Computed values

formula	symmetry	case	experimental value	functional	computed energy band gap [eV]
SnSi4C	Cm	-	-	B3LYP	0.86
rhombohedral lanthanum aluminate	-	-	band gap = 5.6 eV (single crystal, optical measurement)	r2SCAN0	6.43
Na2CdSiSe2Te2	C2	on the lattice of Ag2CdSiSe2Te2	-	DFT-HSE06	1.97
CuGa3P2Se2	P-4m2	-	-	r2SCANh	1.45
Hf4AuZnN2	P-6m2	-	-	r2SCAN+SOC	0.00
CoNiTe4	P2/m	-	-	DFT (LDA)	0.00
spinel cadmium indate	Fd-3m	+1.2% biaxial strain in the (111) plane	-	DD-RSH-CAM	3.56
SnGeSi2O8	Immm	-	-	DD-PBE0	5.57
GaBP2	R3m	+2% biaxial strain in the (0001) plane	-	r2SCAN50	3.54
Sc2MoAl2Ga	C2/m	+5.4% shear strain between [010] and [100]	-	DFT-HSE06	0.00
BSe	R-3m	-	-	DD-RSH-CAM	2.87
copper aluminum diselenide	P4_2/m	-	CuAlSe2 (chalcopyrite, I-42d): band gap = 2.71 eV	evGW@r2SCAN	4.05
PbSiO4	C222_1	-	-	DFT-r2SCAN	1.83
HfNi5	Cmmm	-	-	rev-vdW-DF2	0.00
Rb2Pt	Fm-3m	on the lattice of Cs2Pt	-	DFT-HSE06	2.16
NbIrRhPt	Pmmm	-	-	DFT-HSE06	0.00
L12 TaCo3	Pm-3m	+2.4% biaxial strain in the (111) plane, other dimensions held	-	LAK	0.00
BaMg3	P6_3/mmc	-	-	DFT-HSE06	0.00
RbHgBiF6	P312	-	-	mBEEF	3.61
AgLaPt	P4/nmm	on the lattice of MgLaPt	-	DFT-HSE06	0.00
CdHg4S4Se	R3m	-	-	DFT-HSE06	0.54
PbMg4Te2Se3	Cm	-	-	DFT-HSE06	2.50
AlGaSe5	I-4	at 0.5 GPa	-	DFT-r2SCAN	1.95
MgCu2SiTe4	I-42m	-	-	DFT-HSE06	1.53
In5As4Sb	R3m	-	-	r2SCAN+D4+SOC	0.00
AgHfPO5	C2/c	-	-	BLYP	2.92
CaZn5S4Se2	P3m1	-	-	DFT-r2SCAN	1.93
TaRh2	Cmmm	+1.6% biaxial strain in the (001) plane	-	DFT-HSE06	0.00
TlNbOBr4	C2	at 2 GPa	-	DFT-HSE06	1.55
SrAg2S2	P-3m1	-	-	DFT-HSE06	1.87
AuPbAs	P3m1	-	-	DFT-r2SCAN	0.00
YNb2Ge2	I4/mmm	-	-	DFT-r2SCAN	0.00